Simulation summary

Ti3Pd12Zn in P4/mmm was studied in r2SCAN, where its V/N equals 14.7 Å³ per atom. Within r2SCAN, orthorhombic Cu$_3$LaO$_7$Sr$_2$ in Pmmm, no. 47 is found to have a V/N of 13.0 Å³ per atom. Within r2SCAN, HfMnSi2 in Immm is found to have a V/N of 14.3 Å³ per atom. orthorhombic GaMg$_2$N$_4$Ta in Pmn2$_1$, no. 31 was studied in r2SCAN, where its V/N equals 12.6 Å³ per atom. Within r2SCAN+U, monoclinic CuHgO$_5$Pu in C2/c, no. 15 is found to have a V/N of 15.1 Å³ per atom. orthorhombic IrSi$_2$Sr in Cmcm, no. 63 was studied in r2SCAN, where its V/N equals 19.6 Å³ per atom. When C10H4N2S2 (P-1) is measured, the volume is 12.78 Å³/atom (173 K, diffraction). triclinic C$_{10}$H$_4$N$_2$S$_2$ in P-1, no. 2 was studied in r2SCAN+rVV10, where its V/N equals 12.2 Å³ per atom. La7Ag2Te2 in Imm2 was studied in r2SCAN, where its V/N equals 33.8 Å³ per atom. Within r2SCAN, tetragonal AgLa$_2$P$_3$Pt$_4$ in P-4m2, no. 115 is found to have a V/N of 18.7 Å³ per atom. Within r2SCAN, trigonal CTaZr in P3m1, no. 156 is found to have a V/N of 15.3 Å³ per atom. Fe3CoPt4 in Pmma was studied in r2SCAN, where its V/N equals 13.8 Å³ per atom. In experiments on Br2Ge3La3 (C2/m), the volume is 27.17 Å³/atom (diffraction). Within r2SCAN+rVV10, monoclinic Br$_2$Ge$_3$La$_3$ in C2/m, no. 12 is found to have a V/N of 27.2 Å³ per atom. Within r2SCAN, La2Au3In5 in Cmc21 is found to have a V/N of 24.0 Å³ per atom. Within r2SCAN, tetragonal Cu$_4$MgZn$_8$ in I4/m, no. 87 is found to have a V/N of 13.4 Å³ per atom. hexagonal Al$_2$Si$_2$Sr in P6$_3$/mmc, no. 194 was studied in r2SCAN, where its V/N equals 22.6 Å³ per atom. Sr3GaSb in C2/m was studied in r2SCAN+rVV10, where its V/N equals 36.0 Å³ per atom. Within r2SCAN+U, NaMn2VF8 in Cmmm is found to have a V/N of 13.0 Å³ per atom. Ca8NiAu2 in C2/m was studied in r2SCAN, where its V/N equals 32.4 Å³ per atom. Within r2SCAN+U+rVV10, KMnBr5 in P-1 is found to have a V/N of 30.5 Å³ per atom. Within r2SCAN, orthorhombic AsBF$_{10}$Sr in Pnma, no. 62 is found to have a V/N of 13.6 Å³ per atom. monoclinic Co$_6$Ga$_5$ in C2/m, no. 12 was studied in r2SCAN, where its V/N equals 12.5 Å³ per atom. monoclinic As$_2$GeSe$_3$Y$_6$ in C2/m, no. 12 was studied in r2SCAN, where its V/N equals 24.6 Å³ per atom. Within r2SCAN+rVV10, rhombohedral Mn$_3$S$_8$Te in R-3m, no. 166 is found to have a V/N of 19.9 Å³ per atom. Within r2SCAN, tetragonal BiKO$_4$Ra in I4mm, no. 107 is found to have a V/N of 17.7 Å³ per atom. tetragonal MgPt$_9$Ta$_2$ in P4/mmm, no. 123 was studied in r2SCAN, where its V/N equals 15.5 Å³ per atom. Ba5Ga3 in I4/mcm was studied in r2SCAN, where its V/N equals 40.6 Å³ per atom. Cr4AlGeC2 in P-6m2 was studied in r2SCAN, where its V/N equals 11.3 Å³ per atom. triclinic C$_{28}$H$_{20}$Fe$_2$N$_4$O$_{20}$Sr in P-1, no. 2 was studied in r2SCAN+rVV10, where its V/N equals 10.2 Å³ per atom. Within r2SCAN+rVV10, hexagonal AsSr in P-6m2, no. 187 is found to have a V/N of 30.7 Å³ per atom. Measurements on Zn2Zr (Fd-3m) find a volume of 16.86 Å³/atom (diffraction). Within r2SCAN, hexagonal Zn$_2$Zr in P6$_3$/mmc, no. 194 is found to have a V/N of 17.1 Å³ per atom. Within r2SCAN, tetragonal Al$_2$Rh$_4$ScZn in P4/mmm, no. 123 is found to have a V/N of 14.0 Å³ per atom. Within r2SCAN, tetragonal IrLa$_2$Rh$_3$Sn$_4$ in P-4m2, no. 115 is found to have a V/N of 21.8 Å³ per atom.